Computed values

We ran DFT-r2SCAN on NbV3Se10 in P1 and found that its cell volume per atom is 21.7 Å³ per atom.
As measured, unstrained CoVSi (Pnma) has a volume of 12.23 Å³/atom (293 K, diffraction). When CoVSi in F-43m, cubic (biaxially strained by +1.6% in the (001) plane) is calculated with PET-OMat-S (machine-learned potential), the cell volume per atom is 13.5 Å³ per atom.
We ran PET-OMat-S (machine-learned potential) on GaCuRhTi in F-43m, cubic (biaxially strained by -1.2% in the (111) plane) and found that its cell volume per atom is 14.0 Å³ per atom.
When Au3Pt2 in R-3m, rhombohedral is calculated with EAM (force field), the cell volume per atom is 17.4 Å³ per atom.
As measured, WP2 (C2/m) has a volume of 14.60 Å³/atom (diffraction). When WP2 in C2/m is calculated with SG4, the cell volume per atom is 14.3 Å³ per atom.
When Al2AgPt2Ru in P-4m2, tetragonal is calculated with DFT-r2SCAN, the cell volume per atom is 17.5 Å³ per atom.
When GaMgCaSr in F-43m, cubic is calculated with DFT-r2SCAN, the cell volume per atom is 29.5 Å³ per atom.
When BaHgAsH in P4/nmm is calculated with DFT-PBEsol, the cell volume per atom is 21.6 Å³ per atom.